Simulation summary

compound  space group  system  theory  remark  magnetic moment [μB per atom]  expt.
Co  Im-3m  -  LDA (VWN)  -  1.69  saturation moment per atom = 1.41 μB (bcc)
inverse Heusler Ti₂CoSi  -  (001) in-plane biaxial strain of +2%  DFT (r2SCAN)  -  0.75  -
RuCoPtAl₃  No. 99  -  DFT (PBEsol)  -  0.03  -
huntite-type LaFe₃B₄O₁₂  -  -  DFT (r2SCAN)  not the ground state  0.75  -
W3Mn  R-3m  -  DFT (PBE)  -  0.31  -
bismuth ferrite (BiFeO₃)  No. 99  -  vdW-DF  -  0.00  BiFeO3 (perovskite): saturation moment per atom = 0.01 μB (in a saturating field, 5 K, weak ferromagnetism of canted antiferromagnet, epitaxial film, SQUID magnetometry)
Fe2CoMnNi4  Pmmm  -  DFT (PBEsol)  -  1.63  -
CrNbSe₄  No. 65  with the lattice vectors of CrNbS₄  DFT (r2SCAN)  -  0.45  -
RhCo3  P-6m2  -  DFT (PBE)  -  1.43  -
PtNi  No. 166  with the lattice vectors of PtCu  DFT (PBEsol)  -  0.49  unstrained Ni0.5Pt0.5 (alloy, Fm-3m): saturation moment per atom = 0.22 μB (average moment per atom)
V₂Cu₅O₆  No. 1  -  PBE+U  -  0.23  -
Rb₂K₂Co₃O₅  No. 2  -  PBE+U  -  0.00  -
Mg₇Mn  No. 225  with the lattice vectors of Mg₇Ti  WC  -  0.46  -
MnPTe₃  No. 12  -  SCAN  -  0.80  -
Fe2OSe  R-3m  -  DFT (PBEsol)  -  1.59  -
NaPbV₂F₉  No. 15  -  DFT (r2SCAN)  -  0.31  -
VPbSSe3  P3m1  -  DFT (LDA)  -  0.18  -
TiV₂NbO₈  No. 47  10 GPa  AM05+U  -  0.23  -
VNbO₄  No. 51  +1.5% axial strain in the [010] direction  DFT (PBE)  -  0.27  -
LaYCr₂O₆  No. 146  7.5 GPa  RPBE  -  0.00  -
CuFeC₂O₆  No. 148  -  AM05+U  -  0.50  -
LaTiO₂Te  No. 123  -  DFT (PBE)  doubtful  0.03  -
iron phosphate (FePO₄)  No. 63  -  DFT (LDA)  -  0.77  -
LiCuMnO₂  No. 62  -  PBE+U  -  1.00  -